| crystal | space group | system | expt. | theory | remark | top zone-centre optical mode [cm-1] |
|---|---|---|---|---|---|---|
| zincblende ZnTe | - | under biaxial strain of +0.8% in the (001) plane | unstrained ZnTe (zinc blende, F-43m): highest zone-centre phonon 177 cm⁻¹ (single crystal, 300 K, off-resonance Raman) | DFT-r2SCAN | without LO-TO splitting | 174 |
| w-BAs | - | - | BAs (zinc blende, F-43m): highest zone-centre phonon 697.7 cm⁻¹ (single crystal, Raman spectroscopy) | DFT-PBE | without LO-TO splitting | 685 |
| FeVO$_{3}$ | R3c | - | - | MACE-MPA-0 (machine-learned potential) | without LO-TO splitting | 537 |
| Co$_{3}$Cu$_{3}$Al$_{2}$ | Fmmm | - | - | EAM (force field) | without LO-TO splitting | 325 |
| NiAs-type AlP | P6$_{3}$/mmc | under biaxial strain of +0.5% in the (0001) plane | - | DFT-PBE | without LO-TO splitting | 437 |
| Zr$_{3}$Ta$_{3}$C$_{4}$ | P3m1 | - | - | PET-OMat-S (machine-learned potential) | without LO-TO splitting | 620 |
| RuWN2 | R-3m | - | - | PET-OMAD-S (machine-learned potential) | without LO-TO splitting | 488 |
| Li$_{4}$NH | I4$_{1}$/a | - | highest zone-centre phonon 775 cm⁻¹ (powder, Raman spectroscopy) | DFT-PBEsol | without LO-TO splitting | 897 |
| ordered Ga$_{0.6}$Al$_{0.4}$P$_{0.6}$As$_{0.4}$ | R3m | - | - | DFT-PBEsol | without LO-TO splitting | 445 |
| WMoTe4 | P-6m2 | - | - | r2SCAN+rVV10 | without LO-TO splitting | 292 |
| ordered Cd$_{0.5}$Zn$_{0.5}$S$_{0.5}$Se$_{0.5}$ | R3m | biaxially strained by +1% in the (0001) plane, cell otherwise fixed | - | DFT-PBEsol | without LO-TO splitting | 269 |
| KNaH2 | P4/mmm | +4.5% shear strain between [110] and [001] | - | PET-OMat-S (machine-learned potential) | without LO-TO splitting | 796 |